Formula & Space group & Case & Method & Remark & Result & measured \\
\hline
tetragonal Ag$_2$CuSbS$_4$ & I$\bar{4}$2m & - & PET-OMAD-S (machine-learned potential) & - & bulk modulus 64 GPa & - \\
cubic Lu$_2$Zr$_2$S$_7$ & Fd$\bar{3}$m & - & TASK & doubtful & hole mass (harmonic mean over directions) 0.520 m_e & - \\
orthorhombic MgRuO$_4$ & Pnc2 & +1.6% biaxial strain parallel to (001) & HSE06 & doubtful: it relaxed to a cell whose proportions differ from the given one's by over 8% & volume 11 Å³ per atom & - \\
rhombohedral La$_2$InFeO$_6$ & R$\bar{3}$ & - & PBEsol & not the ground state; doubtful & mean electron effective mass 3.65 electron masses & - \\
rhombohedral In$_3$Al$_4$P$_7$ & R3m & uniaxial strain ∥ [1$\bar{1}$00]: +3.6% & PBEsol & - & mean transverse strain -0.937 % & - \\
triclinic Cu$_2$CdGeSe$_2$S$_2$ & P1 & - & PBEsol & - & shear modulus (Hill average) 26.56 GPa; Young's modulus (Hill average) 70.92 GPa; highest zone-centre vibration of the computed cell 335.9 cm⁻¹; energy of mixing from Cu2CdGeSe4 and Cu2CdGeS4 in the I-4 structure 2.644 meV/atom; Poisson's ratio (Hill average) 0.335; longitudinal speed of sound in a polycrystal 4.502 km/s & - \\
rock-salt ZrC & Fm-3m & - & PET-OMAD-S (machine-learned potential) & - & shear modulus (Hill average) 141.1 GPa; Young's modulus (Hill average) 351.3 GPa; elastic constant C11 493.0 GPa; elastic constant C12 97.92 GPa; elastic constant C44 112.3 GPa; Poisson's ratio (Hill average) 0.245 & shear modulus = 162 GPa, Young's modulus = 388 GPa (polycrystal, 298 K), C11 = 470 GPa (roughly, at room temperature, from phonon dispersion curves), C12 = 98.7 GPa (single crystal, 298 K, carbon-deficient, ZrC0.89 to ZrC0.94), C44 = 159.3 GPa (cubic, single crystal, 298 K), Poisson's ratio = 0.2 (face-centred cubic) \\
monoclinic Sr$_5$CaO$_6$ & C2/m & - & rigid-ion Morse (force field) & - & shear modulus (Hill average) 44.46 GPa; Young's modulus (Hill average) 112.8 GPa; Poisson's ratio (Hill average) 0.269; longitudinal speed of sound in a polycrystal 5.388 km/s; transverse speed of sound in a polycrystal 3.031 km/s; elastic Debye temperature 395.1 K & - \\
tetragonal CsKTe & P4$_2$/mmc & - & RS-DDH & - & calculated band gap 3.2 eV & - \\
monoclinic CrCo$_2$Ni$_2$ & C2/m & - & LDA & doubtful & net magnetic moment 0.4 μB per atom & - \\
monoclinic LuInO$_3$ & P2$_1$/m & with the lattice vectors of LuYO$_3$ & DD-RSH-CAM+SOC & - & calculated smallest direct gap 4.244 eV & - \\
tetragonal RbMgAgTe$_2$ & I$\bar{4}$m2 & - & PET-OMat-S (machine-learned potential) & without LO-TO splitting & highest zone-center phonon frequency 243 cm⁻¹ & - \\
tetragonal Mg$_3$BN$_3$ & P4/mmm & starting symmetry: Pmmm & PET-OMat-S (machine-learned potential) & - & energy relative to the P4/mmm structure 0.00 meV/atom & - \\
monoclinic Ac$_4$N$_2$S$_3$ & C2/m & - & PBEsol & - & volume 27 Å³ per atom & - \\
trigonal In$_2$GaN$_3$ & P$\bar{3}$m1 & uniaxial strain ∥ [0001]: +1.5% & GW (G₀W₀@HSE06) & - & calculated band gap 1.4 eV & - \\
orthorhombic Sc$_3$Sb$_2$Se & Immm & - & HSEsol & - & density of states within about 0.2 eV of the Fermi level 0.280 states/eV per atom & - \\
tetragonal Ag$_2$GaScS$_4$ & I$\bar{4}$ & with the lattice vectors of Ag$_2$GaAlS$_4$ & HSE06 & - & calculated smallest direct gap 3.171 eV & - \\
rhombohedral Sc$_2$N & R$\bar{3}$m & - & PET-OMat-S (machine-learned potential) & - & bulk modulus 92 GPa & - \\
trigonal CoPdNi$_4$ & P3m1 & uniaxial strain ∥ [11$\bar{2}$0]: +2.4% & HISS & doubtful: the cell isn't fully relaxed & density of states within about 0.2 eV of the Fermi level 0.267 states/eV per atom; spin polarisation near the Fermi level -11.78 %; largest spin moment on one atom 2.422 μB; energy relative to the unstrained cell -53.67 meV/atom; uniaxial stress, positive in tension 0.864 GPa & - \\
orthorhombic Ru$_2$B & Pnnm & - & HSE06 & - & calculated band gap 0.0 eV & - \\
rhombohedral PdGe & R$\bar{3}$m & - & r²SCAN+SOC & - & formation energy -0.2 eV per atom & - \\
ZrMo3C2N2 & Pmmm & - & PET-OMAD-S (machine-learned potential) & - & formation energy -0.5 eV per atom & - \\
K6Au4BrCl & I4/mmm & - & r2SCAN & - & volume 30 Å³ per atom & - \\
tetragonal Al$_4$NPAs$_2$ & I$\bar{4}$ & - & r2SCAN & - & density 3.428 g/cm³; mean distance to the nearest neighbour 2.127 Å; lattice constant a 5.308 Å; lattice constant c 10.41 Å; mean distance from the Al site to its first shell of neighbours 1.954 Å & - \\
monoclinic LiAgAl$_2$Te$_2$Se$_2$ & C2 & - & PET-OMat-S (machine-learned potential) & - & shear modulus (Hill average) 16.60 GPa; Young's modulus (Hill average) 43.57 GPa; highest zone-centre vibration of the computed cell 376.0 cm⁻¹; energy of mixing from LiAgAl2Se4 and LiAgAl2Te4 in the I-42m structure 6.292 meV/atom; Poisson's ratio (Hill average) 0.313; longitudinal speed of sound in a polycrystal 3.711 km/s & - \\
orthorhombic Al$_3$PAs$_2$ & Cmc2$_1$ & - & PBEsol & - & lowest optical phonon at the zone centre (negative if imaginary) 74.16 cm⁻¹; mean electronic relative permittivity 9.145; mean lattice thermal conductivity at 300 K 33.58 W/(m K); mean lattice thermal conductivity at 300 K with a single isotope of each element 33.58 W/(m K); long-wavelength refractive index (mean over directions) 3.024 & - \\
Ga2BP3 & Cmc21 & +1.5% uniaxial strain along [010] & PET-OMAD-S (machine-learned potential) & - & energy relative to the unstrained cell 2.038 meV/atom; uniaxial stress, positive in tension 2.588 GPa & - \\
orthorhombic TaRu$_5$ & Amm2 & - & HSE12s & - & density of states within about 0.4 eV of the Fermi level 0.783 states/eV per atom & - \\
cubic Ba$_2$ZrPbO$_6$ & Fm$\bar{3}$m & uniaxial strain ∥ [111]: +1% & r2SCAN & - & lowest optical phonon at the zone centre (negative if imaginary) -78.68 cm⁻¹; mean electronic relative permittivity 4.744; long-wavelength refractive index (mean over directions) 2.178; birefringence (extraordinary less ordinary index) 0.009 & - \\
zincblende AlN & - & under 16 GPa pressure & vdW-DF2 & - & volume 10 Å³ per atom & AlN (P63mc) at ambient pressure: volume = 10.43 Å³/atom (diffraction) \\
rhombohedral Hf$_2$Mo$_3$Pt & R$\bar{3}$m & - & r²SCAN+SOC & - & formation energy -0.4 eV per atom & - \\
tetragonal YTiCu$_2$ & P4/mmm & - & PBEsol & - & Drude plasma energy (in the basal plane) 4.293 eV; Drude plasma energy (along c) 3.382 eV; resistivity times mean free path, ρλ (mean over directions) 10.41 10⁻¹⁶ Ω m²; resistivity times mean free path, ρλ (in the basal plane) 9.286 10⁻¹⁶ Ω m²; resistivity times mean free path, ρλ (along c) 13.74 10⁻¹⁶ Ω m²; Poisson's ratio (Hill average) 0.344 & - \\